Simulation summary

With a learned potential, at 300 K with vibrations, on a structure that the potential relaxed and DFT didn't, we obtain for VZn<sub>2</sub>O<sub>4</sub> (Imma) a MLIP atomic volume at room temperature with phonon contributions of 10.64 Å3/atom.
With a learned potential, at 300 K with vibrations, on a structure that the potential relaxed and DFT didn't, we obtain for Zr<sub>4</sub>HfC<sub>5</sub> (I4/m) a MLIP atomic volume at room temperature with phonon contributions of 12.86 Å3/atom.
With a learned potential, at 300 K with vibrations, on a structure that the potential relaxed and DFT didn't, we obtain for Ba2La2ZnW2O12 (R-3) a MLIP atomic volume at room temperature with phonon contributions of 13.45 Å3/atom.
With a learned potential, at 300 K with vibrations, on a structure that the potential relaxed and DFT didn't, we obtain for Er<sub>4</sub>LiGe<sub>4</sub> (Pnma) a MLIP atomic volume at room temperature with phonon contributions of 21.73 Å3/atom.
Calculations on Zr<sub>4</sub>NaSe<sub>8</sub> (R-3m) with a learned potential, at 300 K with vibrations, on a structure that the potential relaxed and DFT didn't yield a MLIP atomic volume at room temperature with phonon contributions of 26.29 Å3/atom.
Experiment gives AlYO3 (P63/mmc) a volume of 12.34 Å³/atom (diffraction). With a learned potential, at 300 K with vibrations, on a structure that the potential relaxed and DFT didn't, we obtain for orthorhombic AlYO<sub>3</sub> a MLIP atomic volume at room temperature with phonon contributions of 10.18 Å3/atom.
Measurements on YP (Fm-3m) find a volume of 22.57 Å³/atom (diffraction). Calculations on YP (Fm-3m) with a learned potential, at 300 K with vibrations, on a structure that the potential relaxed and DFT didn't yield a MLIP atomic volume at room temperature with phonon contributions of 22.64 Å3/atom.
Calculations on CaNi2Ge2 (I4/mmm) with a learned potential, at 300 K with vibrations, on a structure that the potential relaxed and DFT didn't yield a MLIP atomic volume at room temperature with phonon contributions of 16.59 Å3/atom.
In the lab, ZrSiO4 (I41/amd) shows a volume of 10.88 Å³/atom (diffraction). With a learned potential, at 300 K with vibrations, on a structure that the potential relaxed and DFT didn't, we obtain for zircon (ZrSiO<sub>4</sub>) a MLIP atomic volume at room temperature with phonon contributions of 10.87 Å3/atom.
With a learned potential, at 300 K with vibrations, on a structure that the potential relaxed and DFT didn't, we obtain for Ga2O3 (C2/m) a MLIP atomic volume at room temperature with phonon contributions of 10.48 Å3/atom.
With a learned potential, at 300 K with vibrations, on a structure that the potential relaxed and DFT didn't, we obtain for Ti5CN4 (R-3m) a MLIP atomic volume at room temperature with phonon contributions of 9.60 Å3/atom.
Experiment gives LaScO3 (Pnma) a volume of 13.31 Å³/atom (diffraction). With a learned potential, at 300 K with vibrations, on a structure that the potential relaxed and DFT didn't, we obtain for LaScO3 (Pnma) a MLIP atomic volume at room temperature with phonon contributions of 13.31 Å3/atom.
Calculations on BaMn<sub>2</sub>O<sub>9</sub>P<sub>2</sub> (Pnma) with a learned potential, at 300 K with vibrations, on a structure that the potential relaxed and DFT didn't yield a MLIP atomic volume at room temperature with phonon contributions of 13.27 Å3/atom.